{"compound": "CuGaOS", "space_group": "P21/c", "system": "(001) facet, 5.9 Å thick film", "method": "HSE06", "theoretical bandgap energy [eV]": 3.39}
{"compound": "ClRe6S23Ta6", "space_group": "P1", "method": "r2SCAN+rVV10", "DOS near E_F (about ±0.4 eV) [states/eV per atom]": 0.239}
{"compound": "Ti3Ir2NiInAl2", "space_group": "Amm2", "system": "(010) surface, 18.7 Å film", "method": "PBEsol", "E_surf [J m-2]": 2.80}
{"compound": "BaBiCuSe3", "space_group": "P21/m", "system": "(010) facet, 4.2 Å thick film", "method": "r2SCAN+SOC", "ionization potential (IP) [eV]": 4.43}
{"compound": "Cd5MgSTe5", "space_group": "P3m1", "system": "neutral antisite S on the Te sublattice (S_Te) (site 2 of 5), 36-atom host supercell", "method": "HSE06", "theoretical largest spacing between adjacent energy levels near the Fermi level [eV]": 1.476, "theoretical gap between the highest occupied and lowest unoccupied levels [eV]": 1.476}
{"compound": "NiCu2Al2", "system": "(0001) film, about 10 Å thick (on the ordered crystal's own axes), with Mn for the outermost Al", "method": "LDA", "DOS near E_F (about ±0.2 eV) [states/eV per atom]": 1.066, "spin polarisation of the electronic states near the Fermi level [%]": -30.17, "highest spin magnetic moment among all atomic sites [μB]": 3.184}
{"compound": "ramsdellite-type O2Ti", "system": "(100) facet, 18.8 Å thick film", "method": "OFR2", "theoretical E_g (direct) [eV]": 2.870, "experimental value": "bulk O2Ti (anatase, I41/amd): smallest direct gap = 3.98 eV (experiment quoted from earlier work)"}
{"compound": "AgCNO", "space_group": "P21/m", "system": "neutral antisite C on the N sublattice (C_N), 32-atom host supercell", "method": "DD-r2SCANH", "theoretical gap between the highest occupied and lowest unoccupied levels [eV]": 2.428, "M_tot per cell [μB]": 1, "highest spin magnetic moment among all atomic sites [μB]": 0.207}
{"compound": "Al2HfPd4Ti", "space_group": "P-6m2", "system": "(11-20) facet, 8.4 Å thick film", "method": "r2SCAN", "E_surf [J m-2]": 1.86}
{"compound": "Ge3Se3SnTe", "space_group": "R3m", "system": "Sb atom occupying a Sn lattice site (Sb_Sn), 1 of 4 replaced", "method": "HSE06", "theoretical largest spacing between adjacent energy levels near the Fermi level [eV]": 0.386, "theoretical gap between the highest occupied and lowest unoccupied levels [eV]": 0.000}
{"compound": "Cu3O5Sr2", "space_group": "Cmmm", "system": "S atom occupying an O lattice site (S_O) (site 2 of 3), 1 of 20 replaced", "method": "r2SCAN", "DOS near E_F (about ±0.4 eV) [states/eV per atom]": 0.255}
{"compound": "CuLa2Rh4Sn3", "space_group": "P-4m2", "system": "neutral Rh vacancy (V_Rh) (site 1 of 3), 30-atom supercell, elemental reference states", "method": "PBEsol", "defect formation enthalpy ΔH_f [eV]": 1.21}